{"compound": "ZnCuHfMg", "space_group": "F-43m", "method": "DFT (r2SCAN)", "unit cell dimension a [Å]": 6.384, "D_calc [g cm⁻³]": 8.467, "mean nearest-neighbor separation [Å]": 2.764, "average distance from Cu to its 8 nearest neighbors [Å]": 2.764}
{"compound": "RhBr3", "space_group": "C2/m", "method": "HSE06+D3", "unit cell dimension a [Å]": 6.303, "cell parameter along the b axis [Å]": 10.93, "c [Å]": 6.521, "D_calc [g cm⁻³]": 5.313, "mean nearest-neighbor separation [Å]": 2.473, "β (conventional cell) [deg]": 107.5, "measured": "a = 6.27, b = 10.85, c = 6.35 Å (cell quoted from ICSD 28245, on the paper's own axes), density 5.56 g/cm³ (monoclinic)"}
{"compound": "SnPbTe2", "space_group": "P2_1/m", "method": "r2SCAN+rVV10", "unit cell dimension a [Å]": 6.422, "cell parameter along the b axis [Å]": 4.539, "c [Å]": 9.088, "D_calc [g cm⁻³]": 7.286, "mean nearest-neighbor separation [Å]": 3.181, "average distance from Te to its 5 nearest neighbors [Å]": 3.204}
{"compound": "1T-VSe2", "space_group": "P-3m1", "system": "point defect In_V, 1 in 9", "method": "rVV10", "unit cell dimension a [Å]": 3.489, "c [Å]": 6.045, "mean dopant–neighbour distance over the 6 closest atoms [Å]": 2.732, "volume change per atom [%]": 1.949}
{"compound": "Zn5Cd2S5Se2", "space_group": "R3m", "method": "DFT (r2SCAN)", "unit cell dimension a [Å]": 3.954, "c [Å]": 68.39}
{"compound": "ZrCo2Si2", "space_group": "I4/mmm", "system": "point defect Ge_Co, 1 in 10", "method": "DFT (r2SCAN)", "unit cell dimension a [Å]": 3.719, "c [Å]": 9.756, "mean dopant–neighbour distance over the 4 closest atoms [Å]": 2.397, "volume change per atom [%]": 1.606}
{"compound": "Cs3TeO3F3", "space_group": "R3", "method": "hybrid DFT (HSE06)", "unit cell dimension a [Å]": 6.774, "c [Å]": 16.63}
{"compound": "ordered CdS0.5Te0.5", "space_group": "P3m1", "method": "DFT (r2SCAN)", "unit cell dimension a [Å]": 4.408, "c [Å]": 21.53}
{"compound": "GaSb-I", "method": "DFT (r2SCAN)", "unit cell dimension a [Å]": 6.132, "measured": "a = 6.096 Å (zincblende, 298 K)"}
{"compound": "AlPtFeHf", "space_group": "F-43m", "system": "point defect Ga_Al, 1 in 8", "method": "DFT (r2SCAN)", "unit cell dimension a [Å]": 6.239, "mean dopant–neighbour distance over the 8 closest atoms [Å]": 2.719, "volume change per atom [%]": 0.049}
{"compound": "BiSbAs2", "space_group": "Pm", "system": "point defect Sn_As (next to 2 Bi and 4 Sb), 1 in 16", "method": "DFT (r2SCAN)", "unit cell dimension a [Å]": 4.533, "cell parameter along the b axis [Å]": 4.114, "c [Å]": 6.158, "mean dopant–neighbour distance over the 6 closest atoms [Å]": 3.119, "volume change per atom [%]": 1.887}
{"compound": "AlGa2In3Sb6", "space_group": "P-4m2", "system": "point defect Tl_In (site 2 of 2), 1 in 6", "method": "DFT (r2SCAN)", "unit cell dimension a [Å]": 4.494, "c [Å]": 19.12, "mean dopant–neighbour distance over the 4 closest atoms [Å]": 2.855, "volume change per atom [%]": 0.469}
{"compound": "BiAg2NaBr6", "space_group": "R3", "method": "DFT (r2SCAN)", "unit cell dimension a [Å]": 7.267, "c [Å]": 19.81}
{"compound": "Zn3Ta", "space_group": "P4/mmm", "system": "point defect Al_Zn (next to 4 Ta and 8 Zn), 1 in 24", "method": "DFT (r2SCAN)", "unit cell dimension a [Å]": 2.874, "c [Å]": 7.178, "mean dopant–neighbour distance over the 12 closest atoms [Å]": 2.781, "volume change per atom [%]": 0.428}
{"compound": "TlHCl2", "space_group": "P2_1/m", "system": "point defect Pb_Tl, 1 in 8", "method": "r2SCAN+rVV10", "unit cell dimension a [Å]": 3.810, "cell parameter along the b axis [Å]": 4.976, "c [Å]": 10.43, "mean dopant–neighbour distance over the 9 closest atoms [Å]": 3.132, "volume change per atom [%]": -0.802}
{"compound": "Ga6P3AsSb2", "space_group": "P3m1", "method": "DFT (r2SCAN)", "unit cell dimension a [Å]": 4.044, "c [Å]": 19.86}
{"compound": "Ca3GaN", "space_group": "Pm-3m", "system": "P substituting for N, 1 in 7", "method": "DFT (r2SCAN)", "unit cell dimension a [Å]": 4.931, "mean dopant–neighbour distance over the 6 closest atoms [Å]": 2.685, "volume change per atom [%]": 4.992}
{"compound": "Sc2Zn3Si", "space_group": "Fmmm", "method": "DFT (r2SCAN)", "unit cell dimension a [Å]": 6.511, "cell parameter along the b axis [Å]": 8.449, "c [Å]": 14.61, "D_calc [g cm⁻³]": 5.192, "mean nearest-neighbor separation [Å]": 2.593, "average distance from Si to its 3 nearest neighbors [Å]": 2.428}
{"compound": "AlFe4Si3", "space_group": "P4/mmm", "method": "DFT (r2SCAN)", "unit cell dimension a [Å]": 3.884, "c [Å]": 5.501}
{"compound": "Zn2CdMgSe4", "space_group": "P3m1", "system": "point defect In_Zn (site 1 of 2), 1 in 8", "method": "DFT (r2SCAN)", "unit cell dimension a [Å]": 4.178, "c [Å]": 13.65, "mean dopant–neighbour distance over the 4 closest atoms [Å]": 2.729, "volume change per atom [%]": 2.726}
{"compound": "L12 Pt3Ag", "space_group": "Pm-3m", "system": "As substituting for Ag, 1 in 8", "method": "DFT (r2SCAN)", "unit cell dimension a [Å]": 3.967, "mean dopant–neighbour distance over the 12 closest atoms [Å]": 2.789, "volume change per atom [%]": -0.026}
{"compound": "Ag2MgSiS4", "space_group": "I-42m", "method": "DFT (r2SCAN)", "unit cell dimension a [Å]": 5.468, "c [Å]": 11.61}
{"compound": "Hf2ScN3", "space_group": "P-3m1", "system": "point defect Zr_Hf, 1 in 8", "method": "DFT (r2SCAN)", "unit cell dimension a [Å]": 3.198, "c [Å]": 7.824, "mean dopant–neighbour distance over the 6 closest atoms [Å]": 2.287, "volume change per atom [%]": 0.365}
{"compound": "Sb2Se2Te", "space_group": "R-3m", "method": "r2SCAN+D3(BJ)", "unit cell dimension a [Å]": 4.112, "c [Å]": 29.65, "measured": "a = 4.105 Å (tetradymite type)"}
{"compound": "BiPdHo", "space_group": "F-43m", "method": "DFT (PBEsol)", "unit cell dimension a [Å]": 6.650, "measured": "a = 6.613 Å (half-Heusler (MgAgAs-type), powder X-ray diffraction)"}
{"compound": "CoLiRb2Cl6", "space_group": "P-3m1", "method": "DFT (r2SCAN)", "unit cell dimension a [Å]": 6.922, "c [Å]": 5.958}
{"compound": "SnPb3SeTe3", "space_group": "Pmm2", "method": "DFT (r2SCAN)", "unit cell dimension a [Å]": 4.514, "cell parameter along the b axis [Å]": 6.431, "c [Å]": 9.211}
{"compound": "Sn2AuZr6", "space_group": "P31m", "method": "DFT (r2SCAN)", "unit cell dimension a [Å]": 7.934, "c [Å]": 3.706}
{"compound": "IrMn3Hf4", "space_group": "Pmmm", "method": "DFT (PBEsol)", "unit cell dimension a [Å]": 3.155, "cell parameter along the b axis [Å]": 4.482, "c [Å]": 8.862, "D_calc [g cm⁻³]": 14.19, "mean nearest-neighbor separation [Å]": 2.697, "average distance from Hf to its 8 nearest neighbors [Å]": 2.731}
{"compound": "Rh2MnS4", "space_group": "I4_1/amd", "system": "point defect Al_Rh, 1 in 8", "method": "DFT (r2SCAN)", "unit cell dimension a [Å]": 7.085, "c [Å]": 10.02, "mean dopant–neighbour distance over the 6 closest atoms [Å]": 2.401, "volume change per atom [%]": 0.254}
{"compound": "monoclinic WO3", "space_group": "P21/c", "system": "Bi substituting for W (site 2 of 2), 1 in 8", "method": "DFT (r2SCAN)", "unit cell dimension a [Å]": 7.606, "cell parameter along the b axis [Å]": 7.605, "c [Å]": 10.73, "mean dopant–neighbour distance over the 6 closest atoms [Å]": 2.071, "volume change per atom [%]": 3.654}
{"compound": "CdSiPAs", "space_group": "Cc", "method": "DFT (r2SCAN)", "unit cell dimension a [Å]": 8.212, "cell parameter along the b axis [Å]": 8.217, "c [Å]": 6.694}